Simulation summary

C14 ScOs₂ was studied in optB86b-vdW, where its enthalpy of formation equals -0.38 eV atom⁻¹.

zinc-blende indium phosphide was studied in rVV10 (remark: without LO-TO splitting), where its ω_max(Γ) equals 283 cm^-1. Experiment gives it a highest zone-centre phonon of 305 cm⁻¹ (zinc blende, single crystal, 300 K, Raman scattering).

body-centered tetragonal indium was studied in MS2, where its longitudinal acoustic velocity (v_L) equals 2.77 km/s, its shear sound velocity equals 1.09 km/s and its Debye temperature equals 122 K. In the lab, it shows a longitudinal speed of sound of 2.6 km/s (solid, probably near melting point), a transverse speed of sound of 710 m/s, or 0.71 km/s (A6 (tetragonal)) and a Debye temperature of 108.8 K (calorimetric, specific heat).

zircon-type yttrium arsenate was studied in vdW-DF2, where its average volume per atom equals 14.0 A^3/atom. Experiment gives it a volume of 12.40 Å³/atom (diffraction).

(NH₄)₆Sb₄(SO₄)₃F₁₂ (space group #143) was studied in DFT-PBEsol, where its enthalpy of formation equals -1.31 eV atom⁻¹.

Within vdW-DF-cx, pyrite-type rhodium diselenide is found to have an enthalpy of formation of -0.43 eV atom⁻¹.

Within r2SCAN+D4, Ba3Dy2P4S16 (space group Pbcn) is found to have an average volume per atom of 24.8 A^3/atom. When it is measured, the volume is 24.72 Å³/atom (293 K, diffraction).

antifluorite Be2B (space group Fm-3m) was studied in r2SCAN+rVV10, where its enthalpy of formation equals 0.05 eV atom⁻¹. When Be2B (Fm-3m) is measured, the formation enthalpy is -16.7 kcal/mol (298 K).

Within r2SCAN+D3, Ca₃Fe₂Si₃O₁₂ (space group #230) is found to have an elastic stiffness c33 of 289 GPa, an elastic stiffness c44 of 83.0 GPa and an elastic stiffness c66 of 83.0 GPa. Experimentally, it has a C44 of 85 GPa (andradite, garnet, single crystal, 298 K, 96 mol% andradite).

Within r2SCAN-L, TlAsS2 (space group P21/c) is found to have an average volume per atom of 27.3 A^3/atom. Experimentally, TlAsS2 (P21/c) has a volume of 25.76 Å³/atom (diffraction).

KF (potassium fluoride) (space group #225) was studied in r2SCAN+D3, where its longitudinal acoustic velocity (v_L) equals 4.89 km/s, its shear sound velocity equals 2.68 km/s and its Debye temperature equals 326 K. In experiments on it, the longitudinal speed of sound is 4.641 km/s (298 K), the transverse speed of sound is 2.609 km/s (rock salt, 298 K, Hill average of single-crystal constants, ultrasonic pulse) and the Debye temperature is 336 K (measured at about half the Debye temperature).

thallium mercury chloride (TlHgCl₃) (space group #62) was studied in B3LYP (remark: it relaxed far from the starting structure), where its average volume per atom equals 35.5 A^3/atom.